With HSE06 hybrid DFT, we obtain for Al$_3$In$_2$P$_4$Sb [Cm] a calculated bandgap energy of 1.78 eV. Calculations on Au$_2$SbAsS$_4$ [P1] (-2% biaxial strain in the (010) plane) with HSE06 hybrid DFT yield a calculated bandgap energy of 1.70 eV. With MN12-SX, we obtain for GaBP$_2$ [P$\bar{4}$m2] (-0.5% uniaxial strain along [001]) a calculated bandgap energy of 1.12 eV. Calculations on Cu$_4$Zr$_6$TiSc [I4mm] with HSE06 hybrid DFT yield a calculated bandgap energy of 0.00 eV. With TM, we obtain for CuTaHf [I4mm] a calculated bandgap energy of 0.00 eV. Calculations on D022 Pd$_3$V [I4/mmm] (+2% biaxial strain in the (001) plane) with HISS (remark: doubtful: the cell isn't fully relaxed) yield a calculated bandgap energy of 0.00 eV. With HSE06+D3, we obtain for Bi4As2Se3 [P-3m1] a calculated bandgap energy of 0.80 eV. With HISS, we obtain for Ni$_4$PdCo [P3m1] (-1.2% uniaxial strain along [11-20]) (remark: doubtful: the cell isn't fully relaxed) a calculated bandgap energy of 0.00 eV. Calculations on Zn$_4$Hg$_2$S$_3$Se$_3$ [P3m1] (-1% uniaxial strain along [0001]) with HSE06 hybrid DFT yield a calculated bandgap energy of 1.54 eV. With HSE06 hybrid DFT, we obtain for CdMgSSe [Pmm2] (+1.6% biaxial strain in the (010) plane) a calculated bandgap energy of 2.65 eV. With optB88-vdW, we obtain for AlGeS$_2$ [R$\bar{3}$m] (on the lattice of AlSnS2) a calculated bandgap energy of 0.00 eV. With GGA-PBEsol, we obtain for HfHgN$_2$ [R$\bar{3}$m] a calculated bandgap energy of 0.57 eV. Calculations on In$_4$TaHf [P4/mmm] with HSE03 yield a calculated bandgap energy of 0.00 eV. Calculations on Cd$_2$OSe [Pnma] with HSE06 hybrid DFT yield a calculated bandgap energy of 0.41 eV. Calculations on BiTi$_2$Hf$_2$Sb [I4mm] with HSE03 yield a calculated bandgap energy of 0.00 eV. With PBE0, we obtain for RhNaS$_2$ [P$\bar{3}$m1] (-1% uniaxial strain along [11-20]) a calculated bandgap energy of 2.81 eV. Calculations on IrTaGe [P$\bar{6}$m2] (on the lattice of HfIrGe) with HSE06 hybrid DFT yield a calculated bandgap energy of 0.00 eV. Measurements on unstrained IrTaGe (cubic half-Heusler (LiAlSi-type), F-43m) find a band gap of 1.64 eV (ceramic, 300 K, UV-vis diffuse reflectance). With GGA-PBEsol, we obtain for Nb$_2$Mg$_2$Se$_7$ [C2/m] a calculated bandgap energy of 0.00 eV. Calculations on HgAgCsSe$_2$ [I$\bar{4}$m2] with HSE03+SOC yield a calculated bandgap energy of 0.79 eV. With SCAN, we obtain for MoBaN$_2$ [P4/nmm] (on the lattice of BaSnN2) a calculated bandgap energy of 0.00 eV. Calculations on SnV$_4$C$_2$Se [P$\bar{6}$m2] with LDA+U yield a calculated bandgap energy of 0.00 eV. With HSE06 hybrid DFT, we obtain for Cs2CdTe2 [Ibam] (on the lattice of Fr2CdTe2) a calculated bandgap energy of 2.63 eV. With HSE06 hybrid DFT, we obtain for Mg4STe3 [Cm] (-1% biaxial strain in the (001) plane) a calculated bandgap energy of 2.80 eV. With HISS, we obtain for SnCa$_2$O$_4$ [Pbam] a calculated bandgap energy of 5.51 eV. In experiments on it, the band gap is 5.05 eV.